Computed values

formula & symmetry & system & functional & remark & result & measured \\
\hline
GeSe & Cmcm & - & r²SCAN+rVV10 & doubtful: two programs disagree under rev-vdW-DF2 & lattice constant b 13.92 Å & - \\
RbSiH2 & C2 & +2% biaxial strain in the (100) plane & r2SCAN & - & lattice constant b 5.585 Å; lattice constant c 8.146 Å; density 1.937 g/cm³; mean distance to the nearest neighbour 1.885 Å; shortest distance from Si to its first shell of neighbours 1.537 Å; longest distance from Si to its first shell of neighbours 1.543 Å & - \\
GaSe$_2$ & P$\bar{1}$ & - & r²SCAN+D3(BJ) & doubtful & lattice constant b 5.290 Å & - \\
BiNO2F6 & Cmmm & at 1.5 GPa & HSE06+D3 & - & lattice constant b 6.879 Å; lattice constant c 5.706 Å; density 4.510 g/cm³; mean distance to the nearest neighbour 1.729 Å; shortest distance from Bi to its first shell of neighbours 1.980 Å; longest distance from Bi to its first shell of neighbours 1.997 Å & - \\
AgNCO & Cmcm & - & r²SCAN+D3(BJ) & - & lattice constant b 10.94 Å; lattice constant c 5.830 Å; density 4.242 g/cm³; mean distance to the nearest neighbour 1.433 Å & a = 3.88, b = 10.752, c = 5.804 Å (crystal structure redetermination, on the paper's own axes), density 4.107 g/cm³ (orthorhombic, single crystal, X-ray density, X-ray diffraction) \\
chlorine monofluoride & P2$_1$/c & - & r²SCAN+D3(BJ) & - & lattice constant b 3.780 Å; density 2.455 g/cm³; mean distance to the nearest neighbour 1.662 Å; β of the conventional cell 104.8 ° & - \\
α-oxygen & - & - & rVV10 & doubtful & lattice constant b 3.352 Å; lattice constant c 4.241 Å; mean distance to the nearest neighbour 1.228 Å & - \\
Au$_4$CuSn$_3$ & Pmm2 & - & r2SCAN & doubtful: two programs disagree under PBEsol & lattice constant b 5.720 Å & - \\
FrPtClF$_5$ & Cm & - & PBEsol & doubtful & lattice constant b 6.207 Å & - \\
NiAlF6 & C2/m & - & r²SCAN+rVV10 & doubtful: two programs disagree under rVV10 & lattice constant b 8.278 Å & - \\
KSbO$_2$ & C2/c & - & HSE06 & doubtful: two programs disagree under PBEsol & lattice constant b 8.638 Å & - \\
Ag$_3$SnF$_7$ & Cm & under 8 GPa pressure & PBEsol & - & lattice constant b 7.042 Å; lattice constant c 5.907 Å; density 6.921 g/cm³; mean distance to the nearest neighbour 2.104 Å; change in volume -11.63 % & - \\